## ZnNiF$_{6}$ [R$\bar{3}$]
r2SCAN results
volume: 11.1 Å³/atom

## Rb$_{2}$Te$_{3}$ [Pnma]
r²SCAN+rVV10 results
volume: 40.0 Å³/atom
experiment: volume = 40.83 Å³/atom (diffraction)

## Mg$_{2}$Be$_{17}$(0001) surface [R$\bar{3}$m]
r²SCAN+rVV10 results
surface energy: 1.97 J/m2

## Gd2SBr2 [R-3m]
r²SCAN+rVV10 results
density: 6.30 g/cm³
energy above competing phases: -20 meV/atom
cohesive energy: 5.05 eV/atom
states at Fermi level: 0.21 per eV per atom